Computed values

We ran HSE06 on LaSbSe [No. 62] and found that its calculated minimum vertical gap between the valence and conduction bands is 0.87 eV.
We ran r²SCAN+U on MnFeO2(OH)2 [P21] and found that its spin polarisation of the current along its most favourable direction is 0.0 %, its maximal altermagnetic spin-splitting energy is 0.00 eV, its mean altermagnetic spin-splitting energy ⟨ΔE⟩ is 0.000 eV and its energy of the lowest non-altermagnetic order relative to the lowest altermagnetic order is -31.3 meV per magnetic atom.
When PtRb$_2$Se$_2$ [No. 71] is calculated with r²SCAN+rVV10, the atomic volume is 28.7 Å³ per atom.
We ran vdW-DF2 on (C4H8O2)(Br2) [C2/m] and found that its formation energy per atom is -0.26 eV atom⁻¹.
We ran r²SCAN on Ni$_2$GdAs$_2$ [No. 129] and found that its calculated density is 8.78 g/cm³, its cohesive energy of the solid is 4.66 eV atom⁻¹ and its DOS(E$_F$) is 0.33 per eV per atom.
We ran r²SCAN+rVV10 on spinel silver(I) molybdate and found that its formation energy per atom is -1.32 eV atom⁻¹. When it is measured, the formation enthalpy is -840.6 kJ/mol (298.15 K).
When Rh$_3$Sr$_2$ [No. 64] is calculated with PBEsol, the atomic volume is 21.8 Å³ per atom.
We ran r²SCANh on AlNaSe$_2$ [No. 140] and found that its magnetic moment is 0.00 μB per atom.
We ran PBE on Mn$_3$LaSi$_2$ [No. 74] and found that its atomic volume is 15.7 Å³ per atom.
When Li$_5$CsTe$_2$Cl$_2$ [No. 21] is calculated with PBE, the formation energy per atom is -1.35 eV atom⁻¹.
We ran r²SCAN on TlSr$_2$K [No. 225] and found that its formation energy per atom is -0.17 eV atom⁻¹.
We ran r²SCAN+D4 on GaGe$_2$IBr$_6$ [No. 2] and found that its magnetic moment is 0.00 μB per atom.
When CuRbCsP [No. 40] is calculated with r²SCAN, the magnetic moment is 0.00 μB per atom.
When HgLaCsS$_3$ [No. 63] is calculated with r²SCAN+rVV10, the E$_{compound}$ − E$_{competing}$ phases is 4 meV atom⁻¹.
We ran r²SCAN+U on CdNa$_2$O$_2$ [No. 9] and found that its formation energy per atom is -1.39 eV atom⁻¹.
We ran a learned potential (on structures that it relaxed and DFT didn't) on LiMn2AsO6 [P1] (ion: Li, by: vacancy, directions: 1) and found that its E$_m$(V_Li) along the lowest-barrier path (MLIP) is 0.23 eV.
When praseodymium orthotantalate [No. 15] is calculated with PBE, the calculated density is 7.70 g/cm³ and the E$_{compound}$ − E$_{competing}$ phases is -57 meV atom⁻¹.
We ran r²SCAN on TiPtBe2 [Fm-3m] and found that its bulk modulus B$_0$ is 184 GPa.
We ran r²SCAN on Cr2CoB2 [Immm] and found that its elastic shear modulus is 186 GPa and its Young modulus is 443 GPa.
We ran HSE06 on iron(III) antimonate [No. 113] and found that its atomic volume is 11.0 Å³ per atom.
We ran HSE06 on La$_3$CN [No. 12] and found that its calculated density is 6.22 g/cm³ and its E$_{compound}$ − E$_{competing}$ phases is 69 meV atom⁻¹.
We ran HSE06 on Sb$_2$Te$_2$S [No. 6] and found that its calculated VBM–CBM gap is 0.97 eV.
We ran r²SCAN on Ni$_3$Cs$_2$Se$_4$ [No. 69] and found that its atomic volume is 27.2 Å³ per atom.
When USi2 [I41/amd] is calculated with PBE, the calculated VBM–CBM gap is 0.00 eV.
When epsilon-iron(III) oxide-hydroxide [No. 31] is calculated with r²SCAN+rVV10, the atomic volume is 8.2 Å³ per atom. When FeO(OH) (Pmn21) is measured, the volume is 8.19 Å³/atom (diffraction).
When TcCu$_2$O$_4$Cl$_3$ [No. 5] is calculated with r²SCAN, the formation energy per atom is -1.00 eV atom⁻¹.
When RuScBa$_2$O$_6$ [No. 225] is calculated with HSE06, the magnetisation μ$_{0M}$ is 0.00 T.
When MnNiLi$_2$O$_4$ [No. 3] is calculated with r²SCAN+U, the atomic volume is 8.4 Å³ per atom.
When Ba(OH)$_2$·H$_2$O [No. 8] is calculated with r²SCAN, the calculated density is 3.39 g/cm³, the E$_{compound}$ − E$_{competing}$ phases is 72 meV atom⁻¹ and the cohesive energy of the solid is 4.03 eV atom⁻¹. Experimentally, Ba(OH)2(H2O) (phase not stated) has a density of 3.743 g/cm³ (powder, relative density).
We ran r²SCAN+U on CoNaF$_3$ [No. 62] and found that its calculated density is 3.94 g/cm³ and its E$_{compound}$ − E$_{competing}$ phases is -10 meV atom⁻¹.
We ran HSEsol on CuPS [No. 8] and found that its calculated minimum vertical gap between the valence and conduction bands is 1.03 eV, its calculated density is 3.85 g/cm³ and its E$_{compound}$ − E$_{competing}$ phases is 61 meV atom⁻¹.
When Al$_5$NaK$_4$Te$_{10}$ [No. 1] is calculated with HSEsol, the calculated minimum vertical gap between the valence and conduction bands is 3.02 eV, the calculated band-gap energy (incl. SOC) is 2.85 eV, the calculated density is 3.80 g/cm³ and the E$_{compound}$ − E$_{competing}$ phases is 35 meV atom⁻¹.